{"compound": "monoclinic NaSbS2", "space_group": "C2/c", "measured": "band gap = 1.73 eV (monoclinic, powder, 300 K, UV-Vis diffuse reflectance)", "method": "HSE06", "calculated Eg [eV]": 1.7}
{"compound": "BeSbHBO₄(OH)", "space_group": "P1", "method": "HSE06", "calculated Eg [eV]": 5.0}
{"compound": "marcasite FeTe₂", "space_group": "Pnnm", "measured": "band gap = 0.92 eV (marcasite, polycrystal, thermal gap, from data above 600 K)", "method": "HSE06", "calculated Eg [eV]": 1.1}
{"compound": "SrZn₂As₂", "space_group": "P3̄m1", "system": "start: r²SCAN", "method": "GW (G₀W₀@r2SCAN)", "calculated Eg [eV]": 1.3}
{"compound": "Li3FeF6", "space_group": "R3", "method": "HSE06", "calculated Eg [eV]": 5.4}
{"compound": "Cd3O2S", "space_group": "Cmc21", "method": "an optimally tuned hybrid with spin-orbit coupling", "calculated Eg [eV]": 2.0}
{"compound": "Li₂MgSiO₄", "space_group": "I4̄", "method": "HSE06", "calculated Eg [eV]": 6.8}
{"compound": "Pb2TiSnO6", "space_group": "I4mm", "method": "HSE06", "calculated Eg [eV]": 3.5}